DFT results

compound, space group, case, measured, theory, remark, result
orthorhombic Ti₄HfN₅, "Immm, no. 71", at 8 GPa, -, PBE, -, unit-cell edge length a 3.024 Å; unit-cell parameter b 4.282 Å; unit cell dimension c 15.13 Å; D_calc 7.459 g/cm³; mean nearest-neighbor separation 2.113 Å; d_min(N–first shell) 2.099 Å
Au3PdCu4Sn4, Amm2, -0.75% uniaxial strain along [100], -, PBEsol, -, unit-cell edge length a 5.638 Å; unit-cell parameter b 5.681 Å; unit cell dimension c 12.96 Å; D_calc 11.41 g/cm³; mean nearest-neighbor separation 2.654 Å; d_min(Sn–first shell) 2.663 Å
B2 AgMg, -, -, volume 17.64 Å³/atom (diffraction), PBE, -, volume 18.7 Å³/atom
thortveitite-type lutetium pyrosilicate, -, +2.4% uniaxial strain along [100], -, PBEsol, -, longest O–neighbour distance in the first coordination sphere 1.647 Å; mean lateral strain ε_lat -0.802 %
pyrite-type germanium dioxide, -, on the lattice of RuO2, -, PBEsol, -, mean nearest-neighbor separation 1.968 Å; average Ge-site bond length (6 nearest neighbors) 1.968 Å
SnSrTa2O6, P4/mmm, -, -, PBE, -, volume 13.3 Å³/atom
tetragonal Sn₂LaKO₆, "I4̄2m, no. 121", -2.25% biaxial strain in the (001) plane, -, PBEsol, -, computed Eg 1.99 eV
tetragonal Cs₄RbF₃Br₂, "P4/mmm, no. 123", -, -, PET-MAD-S 1.6+D3(BJ) (machine-learned potential), without LO-TO splitting, highest phonon wavenumber at q = 0 (without LO–TO splitting) 210 cm-1